D019 MoCo3 (space group P63/mmc) by HSE06 (remark: doubtful) -> net moment 0.61 μB per atom
scheelite-type CeVO₄ by PBEsol -> net moment 0.17 μB per atom
PrTiGe (space group P4/nmm, tetragonal), +2.4% biaxial strain parallel to (100), zero out-of-plane strain by r2SCAN (remark: doubtful) -> net moment 1.35 μB per atom
PtNi (space group Pmmn, orthorhombic), uniaxial [001] strain of -2% by PBEsol -> net moment 0.54 μB per atom [lab value: unstrained Ni0.5Pt0.5 (alloy, Fm-3m): saturation moment per atom = 0.22 μB (average moment per atom)]
FeO (space group I4/mmm, tetragonal) by r2SCAN+SOC (remark: not the ground state) -> net moment 0.00 μB per atom
KNp₂S₆ (space group Immm, orthorhombic) by PBEsol+SOC -> net moment 0.69 μB per atom
Mg2TiPN4 (space group Fmm2) by MS-B86bl -> net moment 0.00 μB per atom
Co₂NiCu (space group P2₁/m, monoclinic) by r2SCAN -> net moment 1.08 μB per atom
VNb₂CN₂ (space group P3̄m1, trigonal), lattice fixed to that of TaNb₂CN₂ by LDA (VWN) -> net moment 0.00 μB per atom
TiNbF₆ (space group Fm3̄m, cubic) by MS0 (remark: doubtful) -> net moment 0.38 μB per atom
Fe₂Co₂Si (space group R3̄m, rhombohedral), lattice fixed to that of Fe₂Co₂Al by PBEsol+SOC -> net moment 1.44 μB per atom
TiMnFePt (space group F4̄3m, cubic) by LDA -> net moment 1.22 μB per atom
VNi₂Te₆ (space group C2/m, monoclinic), at 6 GPa by rVV10 -> net moment 0.17 μB per atom
TiNb₃Co₈Al₄ (space group Pm3̄m, cubic) by r2SCAN -> net moment 0.44 μB per atom
Ba₂PtNiO₆ (space group Fm3̄m, cubic) by WC -> net moment 0.40 μB per atom
GdOH (space group R3̄m, rhombohedral) by HSE06 -> net moment 2.33 μB per atom
CuZnF₅ (space group C2/m, monoclinic), lattice fixed to that of CuHgF₅ by r2SCAN -> net moment 0.27 μB per atom
FePt₄Zn (space group P4/mmm, tetragonal), -3% (001) biaxial strain by PBEsol -> net moment 0.57 μB per atom
NiPd2Co (space group I4/mmm) by r2SCAN (remark: doubtful: it relaxed to a cell whose proportions differ from the given one's by over 8%) -> net moment 0.91 μB per atom
ZrVSi₂O₇ (space group C2, monoclinic), magnetic moments reversed on every other (110) plane by HSE06 -> net moment 0.00 μB per atom
ZrFe₂Sb (space group P6₃/mmc, hexagonal) by r2SCAN+rVV10 (remark: not the ground state) -> net moment 1.03 μB per atom
CdCr₂Te₄ (space group Fd3̄m, cubic) by BLYP -> net moment 0.85 μB per atom
ScAgCu₂F₈ (space group I4̄, tetragonal), +1.2% (001) biaxial strain by r2SCAN+D3(BJ)-ATM -> net moment 0.17 μB per atom
CrRhNi₂ (space group F222, orthorhombic) by WC -> net moment 0.00 μB per atom